Simulation summary

* S3W (Pm-3m): DFT (PBEsol) (remark: without LO-TO splitting) highest zone-center phonon frequency 381 cm⁻¹
* CGaMo2 MAX phase, +1.5% biaxial strain in the (0001) plane: DFT (PBEsol) lattice constant a 3.081 Å, lattice constant c 12.85 Å, density 8.605 g/cm³, mean distance to the nearest neighbour 2.266 Å, shortest distance from Mo to its first shell of neighbours 2.109 Å, longest distance from Mo to its first shell of neighbours 2.109 Å [observed: unstrained CGaMo2 (P63/mmc): a = 3.01, c = 13.18 Å (powder), density 8.79 g/cm³ (theoretical density from lattice parameters)]
* F3Ni2O9V4 (Amm2): PBE+U net magnetic moment 0.39 μB per atom
* N4NbO4Ta3 (Cm), -3% biaxial strain in the (100) plane, other dimensions held: GLLB-SC hole mass (harmonic mean over directions) 1.219 m_e
* CdCoO3 (P4/mmm), started as P4/mbm: DFT (PBE) (remark: doubtful: it includes the strain energy of another functional's geometry) energy relative to the P4/mmm structure -0.03 meV/atom
* CoPd (R-3m), at 3 GPa: DFT (PBEsol) change in volume -1.347 %
* Mo4Se7S, sheet: DFT (PBEsol) formation energy -0.74 eV per atom
* ordered Ta0.375Nb0.625N (P3m1), +1.5% uniaxial strain along [0001]: DFT (PBE) calculated band gap 0.00 eV
* M'-O4TaY, -3.6% biaxial strain in the (001) plane, other dimensions held: DFT (PBEsol) calculated smallest direct gap 4.435 eV [observed: unstrained O4TaY (C2/c): optical gap 5.0 eV (single crystal, absorption edge from Tauc plots of polarized transmittance)]
* YLu2ScO6 (R3), +1% biaxial strain in the (11-20) plane: LAK mean electron effective mass 0.55 electron masses
* SbTi6Zn (P-6m2), at 7.5 GPa: DFT (PBE) density of states within about 0.2 eV of the Fermi level 0.826 states/eV per atom
* PbSe2Zn (R-3m): PET-OMAD-S (machine-learned potential) bulk modulus 62 GPa
* S2Se2VW (P-6m2): DFT (r2SCAN) density of states within about 0.2 eV of the Fermi level 0.278 states/eV per atom, spin polarisation near the Fermi level -46.48 %, largest spin moment on one atom 0.964 μB
* Ag4BrCl5In2 (P3m1): DFT (PBE) mean electron effective mass 0.40 electron masses
* PbSnO2 (Pma2): rev-vdW-DF2 hole mass (harmonic mean over directions) 1.247 m_e
* Al5NP4 (Imm2), +1.6% uniaxial strain along [010], other dimensions held: PET-OMAD-S (machine-learned potential) energy relative to the unstrained cell 2.714 meV/atom, uniaxial stress, positive in tension 2.971 GPa
* Co2NiRu3 (P-3m1), on the lattice of Fe3Co2Ni: DFT (r2SCAN) density of states within about 0.2 eV of the Fermi level 1.053 states/eV per atom, spin polarisation near the Fermi level 5.60 %, largest spin moment on one atom 1.633 μB
* MoRe3S4Te4 (R3m), +3% biaxial strain in the (0001) plane: SevenNet-l3i5 (machine-learned potential) energy relative to the unstrained cell 8.222 meV/atom, mean in-plane stress, positive in tension 1.939 GPa
* AuIn4Sb5 (R3m): PET-OMat-S (machine-learned potential) bulk modulus 40 GPa
* C7Sn (P-43m): PBE+D3(BJ) hole mass (harmonic mean over directions) 0.370 m_e
* GeSi9 (I-4), on the lattice of SnSi9: revPBE calculated band gap 0.69 eV
* Ni7Ge2Si2 (P3m1), at 8 GPa: DFT (PBEsol) change in volume -3.744 %
* rocksalt AgBr, +1% biaxial strain in the (111) plane, other dimensions held: GFN1-xTB (tight binding) (remark: doubtful) hole mass (harmonic mean over directions) 0.718 m_e [observed: unstrained AgBr (Fm-3m): hole mass 1.1 m_e]
* NaLi2H3 (P-3m1), +2% uniaxial strain along [11-20], other dimensions held: GW (G0W0@PBE) calculated band gap 5.75 eV
* SnF2 (P41212), +2% biaxial strain in the (110) plane: DFT (PBE) energy relative to the unstrained cell 0.962 meV/atom, mean in-plane stress, positive in tension 0.357 GPa
* NbWAsP3 (Cm), -1.2% biaxial strain in the (001) plane: DFT (PBEsol) volume 15.3 Å³ per atom
* MoS2, sheet, +4.5% biaxial strain in its plane: DFT (PBE) lowest optical phonon at the zone centre (negative if imaginary) 260.2 cm⁻¹
* CdMg4SSe4 (Imm2): r2SCAN+D3(BJ) static dielectric constant 7.0
* ordered W0.5Mo0.5Se2 (P-6m2), +2.4% biaxial strain in the (0001) plane, other dimensions held: PBE+D3(BJ) (remark: without LO-TO splitting) highest zone-center phonon frequency 341 cm⁻¹
* BrCd4PTe2 (Pmm2): optB88-vdW (remark: doubtful: it includes the strain energy of another functional's geometry) formation energy -0.40 eV per atom
* In2N3Sc (Cmc2_1), +0.5% uniaxial strain along [001]: DFT (LDA) calculated smallest direct gap 1.682 eV
* Mo3S6Se2Ta (Imm2): PBE+D3(BJ) (remark: doubtful) density of states within about 0.4 eV of the Fermi level 0.240 states/eV per atom